DFT results

Within r2SCAN meta-GGA, the (0001) facet of Sc2Ge2SeS4 [#164] is found to have a valence band maximum below the vacuum level of 6.1 eV.

Li2Pt2As (lithium platinum arsenide) [#15] was studied in r2SCAN meta-GGA, where its r2SCAN plasma frequency equals 2.80 eV, its r2SCAN square-wire resistivity ρ (w = 8 nm, T = 300 K) equals 54.6 uOhm cm, its r2SCAN electron-phonon resistivity at 77 K in the Ziman approximation equals 5.13 uOhm cm, its τ_Drude (300 K, r2SCAN) equals 22.7 fs, its phonon-limited temperature coefficient of resistivity α (r2SCAN, 300 K) equals 0.356 % per K and its r2SCAN electrical resistivity anisotropy ratio (max/min) equals 8.55.

SrGd2ThAs4 [P2/c] was studied in r2SCAN meta-GGA, where its volume equals 27 Å³ per atom.

Within DD-r2SCANH with spin-orbit coupling, CuMg2ScTe4 (copper magnesium scandium telluride) [#121] is found to have an E_g^dir − E_g (DD-r2SCANH) of 0.13 eV.

CdGa2O4 (cadmium gallium oxide) [#227] (temperature: 300) was studied in Boltzmann equation in PET-MAD, on a structure that the potential relaxed and DFT didn't, where its average κ_L at 300 K (MLIP, BTE) equals 10.24 W/(m·K), its κ_ph at 300 K along the most thermally conductive direction, from the BTE using a machine learning potential (MLP) equals 10.24 W/(m·K), its LTC in the most thermally resistive direction at 300 K from the phonon Boltzmann equation with MLIP force constants equals 10.24 W/(m·K), its ratio of maximum to minimum directional lattice thermal conductivity at 300 K from the Boltzmann transport equation with a machine learning interatomic potential equals 1.00, its MLIP-BTE average κ_lat at 300 K with no isotope scattering equals 10.36 W/(m·K) and its mode-averaged relative phonon linewidth ⟨Γ/ω⟩ (MLFF + BTE, 300 K) equals 2.11 %.

Within r2SCAN+rVV10, c-Zr3N4 [#220] is found to have a net magnetization of 0.0 μ_B/atom.

Within r2SCAN+rVV10, the (001) facet of AgZn2GaTe4 (silver zinc gallium telluride) [#121] is found to have an E_surf of 0.5 J/m^2.

Within r2SCAN meta-GGA, Li4TeO5 [#87] is found to have a volume of 9 Å³ per atom. In experiments on Li4TeO5 (P-1), the volume is 9.12 Å³/atom (diffraction).